Calculations on DyAl (Pm-3m) with DFT-r2SCAN yield a DOS at the Fermi level of 0.31 per eV per atom.

Calculations on trigonal Ac₂GeCl₂ (No. 164) with r2SCAN+rVV10 yield a hole effective mass m_h* in the (001) plane of 1.3 m0 and a m_h* along c of 6.4 m0.

Calculations on rhombohedral KSr₃BiO₆ (No. 167) with r2SCAN shifted to the HSE06 gap yield a RI (long-wavelength limit) of 1.92, a clamped-ion dielectric permittivity ε(∞) of 3.69, a RI at 589 nm of 1.98, a birefringence in the long-wavelength limit of 0.033, a refractive-index anisotropy at 589 nm of 0.043 and a constringence of 20.

Calculations on La2MnPd3Sn4 (P-4m2) with DFT-r2SCAN yield a bulk elastic modulus of 91 GPa.

With DFT-r2SCAN, we obtain for hexagonal La₃AgSiS₇ (No. 173) an electron effective mass for density of states calculations of 2.0 m0, a 300 K effective density of conduction-band states N_C of 7.1e+19 per cm³, an energy offset of the second conduction band from the first of 0.42 eV, a hole effective mass m_p* of 2.4 m0, a density of states effective mass of holes of 3.4 m0 and a valence band effective density of states N_v at room temperature of 1.5e+20 per cm³.

With r2SCAN+U, we obtain for Ac2CoRhO6 (P21/c) a μ_0M of 0.36 T and a P(E_F) of -100 %.

Calculations on Ba2RhAu (Amm2) with DFT-r2SCAN yield a real part of the relative permittivity at 633 nm of 2.4 and an absorptive part ε_2 of the complex permittivity for 633 nm light of 15.

With DFT-r2SCAN, we obtain for monoclinic Ca₂Mn₂C₂N (No. 12) (remark: metallic, and in good metals electrons carry most of the heat) a K/G of 1.81, a speed of sound (longitudinal) of 6.64 km/s, a speed of sound (transverse waves) of 3.74 km/s, an average sound speed v_avg of 4.17 km/s, a Debye temperature θ_D of 528 K and a minimum lattice thermal conductivity of 1.4 W/(m·K).

With DFT-r2SCAN, we obtain for cubic NaMgRhH₆ (No. 216) a K/G of 1.53, a speed of sound (longitudinal) of 5.54 km/s, a speed of sound (transverse waves) of 3.27 km/s, an average sound speed v_avg of 3.62 km/s, a Debye temperature θ_D of 524 K and a minimum lattice thermal conductivity of 1.6 W/(m·K).

With DFT-r2SCAN, we obtain for BaSr3Mg4 (P4/mmm) a ρλ product along the least favorable axis of 29.7 ×10⁻¹⁶ Ω m².

Calculations on orthorhombic Ru₂Zn₃Sn₂ (No. 62) with DFT-r2SCAN yield an electron occupation of the 4d subshell per ruthenium atom of 7.8, a band center ε_4d − E_F of occupied Ru states of -2.16 eV, an electron occupation of the 3d subshell per zinc atom of 10, a band center ε_3d − E_F of occupied Zn states of -7.46 eV, an electron occupation of the 5s subshell per tin atom of 1.5 and a band center ε_5s − E_F of occupied Sn states of -7.74 eV.

With DFT-r2SCAN, we obtain for tetragonal Ti₂Ni₂IrPdAl₂ (No. 115) a heat of formation of -0.8 eV atom⁻¹.

With DFT-r2SCAN, we obtain for hexagonal chromium titanium aluminum carbide (No. 194) a magnetic moment per atom of 0.0 μB per atom.

In experiments on NiTiO3 (R-3), the saturation moment per atom is 0.446 μB (in a saturating field, 1.5 K, pulsed-field magnetisation). With r2SCAN+U, we obtain for triclinic nickel(II) titanate (No. 1) a magnetic moment per atom of 0.0 μB per atom.

With DFT-r2SCAN, we obtain for orthorhombic HfNb₂Mn (No. 71) an imaginary dielectric function ε_2 (interband only) at 3 eV of 23 and an imaginary dielectric function ε_2 (interband only) at 5 eV of 12.

With DFT-r2SCAN, we obtain for tetragonal Sr₂PdAgN (No. 123) an unscreened free-carrier plasma energy ħω_p of 3.00 eV, an unscreened plasma energy (minimum over polarisation directions) of 2.38 eV, a lowest plasmon frequency of 9.64 eV, a total solar absorptance of an opaque surface of 54 %, a T_vis of a 10 nm film of 38 % and a width of the hyperbolic region of 0.28 eV.